Simulation summary

Crystal & Symmetry & Method & Remark & Highest Γ-point phonon frequency [cm^-1] & measured \\
\hline
2H-MoSe2 & P63/mmc & r²SCAN+rVV10 & without LO-TO splitting & 356 & MoSe2 (2H, P63/mmc): highest zone-centre phonon 353 cm⁻¹ (few layers, film, 2 layers, 300 K, confocal Raman) \\